Calculated properties

Compound & Symmetry & Case & Theory & Volume [Å³/atom] & experiment \\
\hline
CsCl-type CdO & - & pressure: 6 GPa & r2SCAN-L & 11.9 & CdO (Fm-3m) at ambient pressure: volume = 12.95 Å³/atom (diffraction) \\
Al$_3$InN$_4$ & Pm-3m & - & PET-OMat-S (machine-learned potential) & 9.8 & - \\
InAlPSb & P2$_1$/m & (001)-plane biaxial strain: -1% & HSE12s & 22.4 & - \\
AlIn5P4Sb2 & Cm & - & PBEsol & 27.2 & - \\
Na$_2$Al$_2$As$_3$ & P2$_1$/c & (010)-plane biaxial strain: -1.2% & PBEsol & 22.0 & unstrained Na2Al2As3 (P21/c): volume = 22.70 Å³/atom (diffraction) \\
A15 Ta$_3$Au & - & uniaxial strain ε = +1.2% along [110] & PBEsol & 17.4 & unstrained Ta3Au (Pm-3n): volume = 17.78 Å³/atom (diffraction) \\
H$_8$NC$_3$Cl & P2$_1$/c & uniaxial strain ε = -1.2% along [010] & MACE-MPA-0 (machine-learned potential) & 10.4 & unstrained H8NC3Cl (P21/c): volume = 9.43 Å³/atom (293 K, diffraction) \\
Na$_2$La$_2$NCl$_5$ & I4/mmm & - & PBEsol+D3(BJ) & 26.0 & - \\
C$_6$H$_{16}$Al$_2$Cl$_4$N$_2$ & P-1 & - & r2SCAN+D3(BJ) & 11.2 & - \\
ZrNbCN & Pmma & (001)-plane biaxial strain: +0.5% & SevenNet-0 (machine-learned potential) & 12.0 & - \\
GaAl$_3$P$_3$As & Pm & - & PBEsol & 21.0 & - \\
W$_2$ZrS$_5$Te & P3m1 & - & r2SCAN+D3(BJ) & 20.4 & - \\
TiPt2Ni & I4/mmm & - & PBEsol & 13.7 & - \\
SrZrN2 & I-42d & - & HSE06 & 17.8 & - \\
Ti$_6$CoGa$_2$ & P-62m & - & PBEsol & 15.4 & - \\
Sc$_3$Ni & Cmcm & - & PET-OMat-S (machine-learned potential) & 20.6 & - \\
LiNbRuSi & F-43m & - & PBEsol & 13.4 & - \\
Nb$_2$Pt$_7$ & C2/m & - & r2SCAN & 16.2 & - \\
BaCa$_3$O$_4$ & Cmmm & - & r2SCAN & 15.8 & - \\
Ga3B2N4Sb & Cm & - & PBEsol & 13.7 & - \\
CH$_5$NO$_2$ & Pc & - & vdW-DF2 & 9.0 & - \\
In5AuAlN7 & R3m & - & r2SCAN & 12.0 & - \\
AgIn2BiSe2 & I-4m2 & - & HSE06 & 31.5 & - \\
Ta$_4$IrCu$_3$ & Pmmm & uniaxial strain ε = +2.25% along [010] & HISS+SOC & 15.1 & - \\